Simulation summary

TiZr2HfO8 in Pm, Cu atom occupying a Ti lattice site, sublattice concentration 1/4 by r2SCAN -> calculated widest gap near the Fermi level 1.996 eV, calculated gap between filled and empty levels 0.000 eV
WSeTe in Pm, two-dimensional crystal, layer count 2 by r2SCAN+D3(BJ) -> electron affinity 3.70 eV
Cu3Ag2Ni in C2/m by PBEsol -> formation energy 0.14 eV per atom
Co20Ti3B6 in Fm-3m, neutral Co interstitial, relative to the pure elements, supercell of 29 atoms by AM05 (remark: doubtful: it includes the strain energy of another functional's geometry) -> formation energy 1.36 eV
Pd2CaAs2, slab model of the (100) surface, ~9 Å thick, indexed on the ordered crystal's axes by r2SCAN (remark: doubtful) -> density of states within about 0.2 eV of the Fermi level 0.393 states/eV per atom
PbGeS3 in P21/c by PBE -> calculated band gap 1.67 eV; vs lab value: band gap = 2.57 eV (monoclinic)
rhombohedral NbNaO3 in R3c, (11-20) facet, film 5.5 angstroms in thickness by PBEsol -> surface energy 0.76 J/m²
MgAl in R-3m, (10-10) surface, 5.3 Å film by PBEsol -> surface energy 0.82 J/m²
PdPtSi in I-4m2 by r2SCAN+rVV10 -> density of states within about 0.2 eV of the Fermi level 0.428 states/eV per atom, mean Fermi velocity 6.945 10⁵ m/s
BiNa2SbO4 in C2, (100) facet, film 14.7 angstroms in thickness by HSE06 -> calculated band gap 2.38 eV
FeB-type NiY by PET-OMat-S (machine-learned potential) -> volume 20.2 Å³ per atom; vs lab value: volume = 20.34 Å³/atom (diffraction)
Al2Ga3As4Sb in Imm2, (010) facet, film 8.3 angstroms in thickness by PET-OMAD-S (machine-learned potential) -> surface energy 0.63 J/m²
Ni4FeCrS8 in F-43m by SevenNet-l3i5 (machine-learned potential) -> formation energy -0.37 eV per atom
Sn2CdZn3O8 in Pm, neutral Zn vacancy (site 1 of 3), relative to the pure elements, supercell of 28 atoms by SevenNet-0 (machine-learned potential) -> formation energy 4.05 eV
SnTi2PbO6 in P4mm by AM05+U (remark: doubtful: it relaxed to a cell whose proportions differ from the given one's by over 8%) -> calculated widest gap near the Fermi level 1.232 eV, calculated gap between filled and empty levels 1.232 eV
MoWTe4 in Cm, two-dimensional crystal, layer count 2 by HSE06@PBE (remark: doubtful) -> ionization energy 4.89 eV